Calculated properties

We ran r2SCAN+rVV10 on B28O41Cl2 in C2 and found that its volume is 10 Å³/atom. We ran r2SCAN+U on MoO3 in Ima2 and found that its volume is 14 Å³/atom. Experimentally, MoO3 (Pnma) has a volume of 12.69 Å³/atom (diffraction). When NaMnSi in P4/nmm is calculated with DFT-r2SCAN, the volume is 20 Å³/atom. We ran vdW-DF3-opt2 on LiDyS2 in P63/mmc and found that its volume is 21 Å³/atom. We ran DFT-r2SCAN on CsRbMgPb in P4/nmm and found that its volume is 53 Å³/atom. We ran r2SCAN+rVV10 on BeCN2 in Cm and found that its volume is 9 Å³/atom. When CsSc(SO4)2 in P-3m1 is calculated with DFT-r2SCAN, the volume is 17 Å³/atom. We ran DFT-PBEsol on RbSmTe2 in R-3m and found that its volume is 37 Å³/atom. We ran r2SCAN+rVV10 on Se18Br2 in C2 and found that its volume is 28 Å³/atom. We ran DFT-r2SCAN on LiCaYF6 in I4_1/a and found that its volume is 13 Å³/atom. We ran r2SCAN+U+rVV10 on KMnGeO4 in Pnma and found that its volume is 12 Å³/atom. When KCrIBr2 in P4/mbm is calculated with r2SCAN+rVV10, the volume is 30 Å³/atom. When spinel MnO2 is calculated with DFT-r2SCAN, the volume is 11 Å³/atom. Experimentally, MnO2 (P42/mnm) has a volume of 9.24 Å³/atom (diffraction). We ran DFT-r2SCAN on YbLuGa4 in Imm2 and found that its volume is 19 Å³/atom. When ScTi2Cu2Si3 in Cmcm is calculated with DFT-PBE, the volume is 15 Å³/atom. We ran DFT-PBE on Ta4Mo7B8 in Immm (no spin) and found that its volume is 12 Å³/atom. We ran DFT-PBE on NaGd5S8 in I-4 and found that its volume is 21 Å³/atom. When Cs5BiTe in Pm is calculated with DFT-PBE, the volume is 74 Å³/atom. We ran r2SCAN+D4 on Bi2O2Se in R-3 and found that its volume is 21 Å³/atom. When Bi2O2Se (I4/mmm) is measured, the volume is 18.49 Å³/atom (diffraction). When ZrPt in Pm-3m is calculated with DFT-r2SCAN, the volume is 19 Å³/atom. As measured, ZrPt (Pm-3m) has a volume of 18.13 Å³/atom (diffraction). When BaMgSiO4 in P63 is calculated with DFT-r2SCAN, the volume is 15 Å³/atom. We ran r2SCAN+rVV10 on Rb2ZnPdF6 in I4/m and found that its volume is 15 Å³/atom. We ran r2SCAN+rVV10 on CsNaCoI4 in P21 and found that its volume is 40 Å³/atom. We ran DFT-PBE on CaAl2ThO6 in Pmn2_1 and found that its volume is 11 Å³/atom. When KAs2Te in P2_1/m is calculated with r2SCAN+rVV10, the volume is 32 Å³/atom. We ran DFT-PBE on RbTiCl3 in P-6m2 and found that its volume is 27 Å³/atom. When FeCl3 in P-62c is calculated with r2SCAN+rVV10, the volume is 22 Å³/atom. Experimentally, FeCl3 (R-3) has a volume of 23.12 Å³/atom (diffraction). We ran r2SCAN+rVV10 on MgMn2Te3 in P4/nmm and found that its volume is 30 Å³/atom. We ran DFT-PBE on Mn2FeSbO6 in R3 and found that its volume is 11 Å³/atom. We ran DFT-PBE on W2Ni3Os3 in Pm and found that its volume is 13 Å³/atom. We ran r2SCAN+U on RbFeO2 in Pbca and found that its volume is 17 Å³/atom. Measurements on it find a volume of 16.86 Å³/atom (298 K, diffraction). When Ni3TeO6 in P-31c is calculated with r2SCAN+U, the volume is 11 Å³/atom. In the lab, Ni3TeO6 (R3) shows a volume of 10.34 Å³/atom (diffraction).